crystal; symmetry; system; experiment; functional; remark; result
MgTeO4; P2/c; -; -; HSE; -; computed band gap 3.7 eV
SrRh2P2; I4/mmm, no. 139; -; -; r²SCAN; -; net magnetic moment 0.0 μB/atom
Na4SeO5; P-1, no. 2; -; -; r²SCAN; -; formation energy -1.5 eV/atom
Ca2SnN2; P4_2/mbc, no. 135; -; -; r²SCAN; -; volume 17 Å³/atom
Sc3Bi2S; P-3m1, no. 164; -; -; r²SCAN; -; net magnetic moment 0.0 μB/atom
Sc16Co24Ir7Ag; C2/m, no. 12; (20-1) facet; -; r²SCAN; -; surface energy 1.9 J/m2
InTaO4; C2/m; (001) surface; -; the study of adsorption in HSE06+D4 (starting from r2SCAN's structures); -; adsorption energy of OH by HSE06+D4 2.14 eV
Sc2Te; Pnma, no. 62; (301) facet; -; r2SCAN+rVV10; -; surface energy 1.1 J/m2
Mn3Nb6O11; P-3m1, no. 164; (0001) facet; -; r²SCAN; -; work function 3.9 eV
ErIrGa; Pnma, no. 62; neutral gallium monovacancy (VGa), Ga-rich; -; r²SCAN; -; formation energy 2.5 eV
HfGa; Pbcm, no. 57; (100) facet; -; r²SCAN; -; surface energy 1.9 J/m2
HgCdTeSe; R3m, no. 160; -; -; QSGW; -; computed band gap 0.7 eV
KTb2CuS4; Cmcm, no. 63; -; -; r²SCAN; 4f moments left out; net magnetic moment 0.0 μB/atom
LaBN2; P-1; -; -; the study of doping limits (r2SCAN+rVV10, against HSE06's band edges); -; "n-type doping limit below the conduction-band bottom -0.40 eV; p-type doping limit above the valence-band top 0.88 eV"
Sr3MgSi2O8; C2/c; -; -; r²SCAN; -; "density 4.37 g/cm³; energy above competing phases -7 meV/atom; cohesive energy 6.06 eV/atom"
Ba(VO)2(AsO4)2; Cc, no. 9; -; -; r2SCAN+U; -; "density 4.64 g/cm³; energy above competing phases 6 meV/atom"
Hg7Cd24ZnSe32; P-43m, no. 215; -; -; r2SCAN+rVV10; -; formation energy -0.6 eV/atom
schiavinatoite (NbBO4); -; (101) facet; -; band alignment (HSE06, as a correction to r2SCAN+rVV10); about 0.7 eV less on a face of like energy; "limiting barrier from silicon by HSE06 0.51 eV; barrier for electrons from silicon by HSE06 at the most stable face 0.51 eV"
Ta4C2N; R-3m, no. 166; -; -; r²SCAN; -; "density 14.80 g/cm³; energy above competing phases 79 meV/atom; cohesive energy 8.22 eV/atom; states at Fermi level 0.29 per eV per atom"
InGaO2; R32, no. 155; -; -; r²SCAN; -; formation energy -1.5 eV/atom
beta-magnesium silicide; -; interstitial silver (Ag_i); -; r2SCAN, against HSE06's band edges; -; "defect's donor level, below the conduction-band bottom 0.05 eV; defect's deepest level, from the nearer band edge 0.05 eV"
Mg5Ta4O15; P-3c1, no. 165; -; -; r²SCAN; -; volume 11 Å³/atom
orthorhombic lanthanum indate; -; start: r²SCAN; -; G₀W₀@r2SCAN; -; "least direct gap by G0W0 from r2SCAN 4.73 eV; excess of the least direct gap over the band gap by G0W0 from r2SCAN 0.00 eV"
ScCu3; I4/mmm, no. 139; (100) facet, slab: large; -; r²SCAN; -; adsorption energy of F by r2SCAN -2.603 eV
In2SeS2; I4_1md, no. 109; -; -; r²SCAN; -; "density 3.96 g/cm³; energy above competing phases 42 meV/atom; cohesive energy 3.34 eV/atom"
Cs2Sb3Te6; C2/m, no. 12; (001) facet; -; r2SCAN+rVV10; -; surface energy 0.3 J/m2
Ca5Ge3O11; C2/m, no. 12; -; -; HSE; -; "computed least direct gap 5.19 eV; computed band gap with spin-orbit coupling 5.19 eV; density 3.76 g/cm³; energy above competing phases 17 meV/atom"
monoclinic BiSbO4; C2/c; no spin; -; r²SCAN; -; "density 7.69 g/cm³; cohesive energy 3.78 eV/atom"
PmTiSbO6; P312, no. 149; -; -; HSE; -; "density 5.81 g/cm³; energy above competing phases -1 meV/atom"
CuC3N3H4Br; P-1, no. 2; -; volume 12.20 Å³/atom (203 K, diffraction); r2SCAN+D4; -; volume 12 Å³/atom
C4H4N2S2; P2_1/c, no. 14; (102) facet; -; r2SCAN+rVV10; -; surface energy 0.2 J/m2
BaBiO2(NO3); Cm, no. 8; -; -; r²SCAN; -; formation energy -1.5 eV/atom